DFT results

orthorhombic RbI3 (rubidium triiodide) [Pnma], (010) slab, film thickness 13.1 Å by mBEEF => calculated band gap 2.38 eV
orthorhombic MoAlO4 [Cmmm] by HSE => calculated band gap 0.00 eV
monoclinic ordered MoS1.5Te0.5 [P2/m], 2D sheet, 2 ML by HSE06+D3 => calculated band gap 1.39 eV
tetragonal Mg5La4Y [P4/mmm], (110) slab, film thickness 11.0 Å by GGA-PBEsol => calculated band gap 0.00 eV
monoclinic ordered In0.25Al0.75P0.5As0.5 [Cm], (010) slab, film thickness 6.0 Å by N12-SX => calculated band gap 1.01 eV
TiO2 [C2/c] by HSE => calculated band gap 5.08 eV [experimental value: TiO2 (tetragonal): band gap 3.05 eV]
rhombohedral SnPS3 [R-3] by DFT-LDA => calculated band gap 1.40 eV
trigonal SrFe2O6 [P-31m] by PBEsol+U+SOC => calculated band gap 1.16 eV
orthorhombic Fe6CrMo2Mn3 [Immm] by GAM (remark: doubtful) => calculated band gap 0.00 eV
tetragonal Co4PdAl5 [P4/mmm], (110) slab, film thickness 7.9 Å by r²SCAN => calculated band gap 0.00 eV
monoclinic MgAg5Ga6 [C2/m], (010) slab, film thickness 8.8 Å by r2SCAN+D3(BJ)-ATM => calculated band gap 0.00 eV
ThSi2-type YSi2 [I41/amd], (110) surface, 5.5 Å film by HSE => calculated band gap 0.00 eV [experimental value: bulk YSi2 (phase not stated): band gap 0 eV (metallic, no gap)]
monoclinic ordered In0.5GaAl0.5O3 [C2/c], (001) slab, film thickness 10.4 Å by HISS => calculated band gap 4.17 eV
CaInBr3, thin film exposing the (010) face, ≈14 Å thick, In → Ag substitution at the outermost In sites by r²SCAN => calculated band gap 3.30 eV
ZrFeSb [P63mc], (11-20) surface, 6.5 Å film by PBEsol+DMFT => calculated band gap 0.00 eV
tetragonal NbPd4 [I4/m], (100) slab, film thickness 15.6 Å by HSE => calculated band gap 0.00 eV
orthorhombic ordered Ta0.75Nb0.25P [Imm2], (100) slab, film thickness 8.2 Å by HSE => calculated band gap 0.00 eV
tetragonal Gd2AgZn [P4/mmm] by HSE => calculated band gap 0.00 eV
trigonal Yb2O2S (ytterbium oxysulfide) [P-3m1] by GGA-PBEsol (remark: doubtful: two programs disagree under PBEsol; 4f levels left out) => calculated band gap 2.98 eV
orthorhombic Fe5CoPt4 [Pmmm] by r2SCAN+rVV10 => calculated band gap 0.00 eV
CaAu3Zn3, (0001) film, about 10 Å thick (on the ordered crystal's own axes), with Ba for the outermost Ca by GGA-PBEsol => calculated band gap 0.00 eV
NbVRh2In [I4mm] by HISS => calculated band gap 0.00 eV
orthorhombic PbBiO2Cl [Cmcm] by HSEsol => calculated band gap 3.04 eV [experimental value: optical gap 2.45 eV (at an unstated temperature, by diffuse reflectance, on a powder)]
orthorhombic CaYPt2 [Amm2], (010) slab, film thickness 9.6 Å by N12 => calculated band gap 0.00 eV
monoclinic ordered NbTe0.5Se0.5S [Pm] by SCAN+rVV10 => calculated band gap 0.00 eV
ScGeTe [P4/nmm], (100) surface, 5.7 Å film by HSE => calculated band gap 0.00 eV
orthorhombic Ag2CuAl4 [Imm2], (010) slab, film thickness 9.6 Å by r2SCAN+D3(BJ)-ATM => calculated band gap 0.00 eV
hexagonal Mg3Ir2CuIn3 [P-62m], (10-10) slab, film thickness 6.6 Å by vdW-DF-cx => calculated band gap 0.00 eV
hexagonal YTlSeTe [P-6m2] by r2SCAN+rVV10 => calculated band gap 1.15 eV
trigonal H2P2ZrO6 [P-3], 2D sheet, 1L nanosheet by r²SCAN => calculated band gap 5.42 eV
ScCu4P2, thin film exposing the (11-20) face, around 8 Å in thickness, indices relative to the ordered structure's axes, outermost Cu exchanged for Co by HSE => calculated band gap 0.00 eV
monoclinic ordered Ge0.125Si0.875 [C2/m] by HSEsol => calculated band gap 0.00 eV